## ruthenium tetroxide [C2/c], +1% biaxial strain in the (001) plane
r²SCAN+rVV10 results
remark: doubtful
directionally averaged hole effective mass (harmonic mean): 2.420 mₑ

## bismuth oxyselenide [I4/mmm], +1.5% shear strain between [001] and [100]
vdW-DF2 results
remark: doubtful: the gap is so narrow that the bands may be inverted
directionally averaged hole effective mass (harmonic mean): 0.548 mₑ
experiment: unstrained Bi2O2Se (I4/mmm): hole mass = 0.3 m_e (single crystal, transverse, ARPES)

## C6N6O3 [P21], +2.25% biaxial strain in the (001) plane, other dimensions held
r²SCAN+rVV10 results
remark: doubtful
directionally averaged hole effective mass (harmonic mean): 6.175 mₑ

## AlLa2LuO6 [Pm]
DFT-PBEsol results
remark: doubtful
directionally averaged hole effective mass (harmonic mean): 2.004 mₑ

## Mg2PbS4Zn [P3m1], on the lattice of Mg2HgZnS4
SCAN+rVV10 results
remark: doubtful
directionally averaged hole effective mass (harmonic mean): 1.308 mₑ

## BiGeLiTe3 [P3m1]
DFT (r2SCAN) results
directionally averaged hole effective mass (harmonic mean): 0.337 mₑ
arithmetic mean of the Voigt and Reuss shear moduli: 12.96 GPa
Young's modulus (Voigt–Reuss–Hill average): 34.21 GPa
elastic constant C11: 68.95 GPa
elastic constant C12: 21.10 GPa

## Pb3CdSeTe3 [Cm]
GLLB-SC results
directionally averaged hole effective mass (harmonic mean): 0.308 mₑ

## C18H12N4 [P-1]
vdW-DF2 results
remark: doubtful
directionally averaged hole effective mass (harmonic mean): 0.934 mₑ